First-principles data

Compound; Symmetry; System; Theory; Remark; Result; experiment
Nb4Al; Fmmm; -; revTPSS; doubtful: it includes the strain energy of another functional's geometry; heat of formation -0.10 eV atom⁻¹; -
orthorhombic Sc2S2Se; Immm, No. 71; -; PBE0; -; theoretical bandgap 2.83 eV; -
rhombohedral W2V6Ti3Ta; R-3m, No. 166; ordering with R-3m symmetry, 12% of pairs unlike; DFT (r2SCAN); -; heat of formation 0.00 eV atom⁻¹; -
monoclinic Mo7Nb3; C2/m, No. 12; -; PET-MAD-S 1.6 (machine-learned potential); without LO-TO splitting; ω_max(Γ) 223 cm-1; -
monoclinic SnSi6C3Ge4; Cm, No. 8; -; PET-OMat-S (machine-learned potential); -; lowest zone-centre optic mode frequency (negative when imaginary) 45.57 cm-1; -
Ba3ZnSe4; R-3c; +1.6% uniaxial strain along [0001]; SevenNet-0+D3(BJ) (machine-learned potential); -; cell volume per atom 32.4 Å³/atom; -
cubic CoRhMnHf; F-43m, No. 216; -; DFT-PBEsol; -; "elastic stiffness coefficient c12 163.4 GPa; elastic stiffness coefficient c44 90.88 GPa; largest single-site spin moment (m_max) 3.517 Bohr magnetons; Poisson's ratio (Hill) 0.353; longitudinal wave speed c_L in a polycrystal 4.798 km/s; v_t (polycrystal) 2.285 km/s"; -
orthorhombic SnAl5Pd3Ru3; Cmm2, No. 35; -; PET-OMAD-S (machine-learned potential); without LO-TO splitting; ω_max(Γ) 376 cm-1; -
monoclinic PdTa3Si3; C2/m, No. 12; constrained to the Zr3PdSi3 lattice; DFT (r2SCAN); doubtful: the average over energy may be far from the value at the Fermi level itself, and can even change the other way; density of states within about 0.4 eV of the Fermi energy 0.468 states/eV per atom; -
C12H4I4O2S4; P-1; -1% biaxial strain in the (100) plane; r2SCAN+rVV10; -; "E(ε) − E(0) 0.366 meV/atom; average in-plane normal stress (+ tensile, − compressive) -0.326 GPa"; -
tetragonal Al3Ag4MgCa2; P-4m2, No. 115; -; PBEsol+D3(BJ); -; theoretical bandgap 0.00 eV; -
orthorhombic Al10NiCo3Ti2; Amm2, No. 38; -; DFT-PBEsol; -; cell volume per atom 13.5 Å³/atom; -
cubic RhCaAs; P213, No. 198; -; SevenNet-0 (machine-learned potential); without LO-TO splitting; ω_max(Γ) 256 cm-1; -
rhombohedral Sn4SO7; R3, No. 146; sheared by +3% between the [0001] and [1-100] axes; r2SCANh; -; theoretical min. direct gap 1.670 eV; -
rhombohedral CoGeO3; R32, No. 155; -; SevenNet-l3i5 (machine-learned potential); -; lowest zone-centre optic mode frequency (negative when imaginary) 102.4 cm-1; -
rock-salt InAs; -; P = 1 GPa; BLYP; -; cell volume per atom 25.5 Å³/atom; InAs (F-43m) at ambient pressure: volume = 27.79 Å³/atom (diffraction)
Sr2SnO4; P42/ncm; +2.4% biaxial strain in the (001) plane; rigid-ion Morse (force field); doubtful; "E(ε) − E(0) 10.01 meV/atom; average in-plane normal stress (+ tensile, − compressive) 4.098 GPa"; -
hexagonal Tc3ReEu2; P63/mmc, No. 194; -; PBE+U; -; cell volume per atom 19.3 Å³/atom; -
Hf2Co2Au; P4/mbm; -; PET-OMat-S (machine-learned potential); -; lowest zone-centre optic mode frequency (negative when imaginary) 69.66 cm-1; -
delafossite AgScO2; R-3m; -; mTASK; -; directionally averaged hole effective mass (harmonic mean) 0.748 mₑ; -
trigonal Sc3TeS2; P-3m1, No. 164; ε_biax = -2.25% in the (0001) plane; rev-vdW-DF2; -; "density of states within about 0.4 eV of the Fermi energy 0.573 states/eV per atom; E(ε) − E(0) 8.708 meV/atom; average in-plane normal stress (+ tensile, − compressive) -2.864 GPa"; -
orthorhombic Au7Pt3; Amm2, No. 38; -; MACE-MPA-0 (machine-learned potential); -; heat of formation 0.04 eV atom⁻¹; -
tetragonal Zn2Ag3F7; I4/mmm, No. 139; P = 8 GPa; DFT (r2SCAN); -; electron band mass 0.43 mₑ; -
orthorhombic Rb3KI4; Cmmm, No. 65; -; r2SCAN-L; -; cell volume per atom 48.0 Å³/atom; -
Tl4WO5; I4; -; mBJ; doubtful; directionally averaged hole effective mass (harmonic mean) 0.949 mₑ; -
cubic MoK3O4; I-43m, No. 217; -; PBEsol+DMFT; -; "largest screened d-shell local moment in the paramagnetic phase 0.798 Bohr magnetons; maximum equal-time d-shell moment 1.626 Bohr magnetons"; -
rhombohedral Al3RhHg2; R-3m, No. 166; P = 10 GPa; DFT-PBEsol; -; cell volume per atom 15.9 Å³/atom; -
trigonal Cu2PtTe6; P-31m, No. 162; -; PBEsol+DMFT; -; "largest screened d-shell local moment in the paramagnetic phase 0.003 Bohr magnetons; maximum equal-time d-shell moment 0.389 Bohr magnetons; quasiparticle mass enhancement 1.001"; -
orthorhombic CrNiNa2F7; Imma, No. 74; ε_biax = -0.5% in the (001) plane; DFT (r2SCAN); -; electron band mass 2.47 mₑ; -
LaPdIn2Si; I4mm; -; DFT-PBEsol; -; cell volume per atom 21.8 Å³/atom; -
tetragonal Bi2Yb4O; I4/mmm, No. 139; -; DFT (r2SCAN); -; "E_onset (α = 10 μm⁻¹) 1.809 eV; reflectivity R(λ = 589 nm) 33.94 %; refractive index n (λ = 589 nm) 3.590; optical extinction coefficient at a wavelength of 589 nm 0.818; refractive index n (λ = 193 nm) 1.467; optical extinction coefficient at a wavelength of 193 nm 1.985"; -
alpha-PbCsBr3; -; +0.5% uniaxial deformation along [110]; DFT (LDA); -; electron band mass 0.17 mₑ; -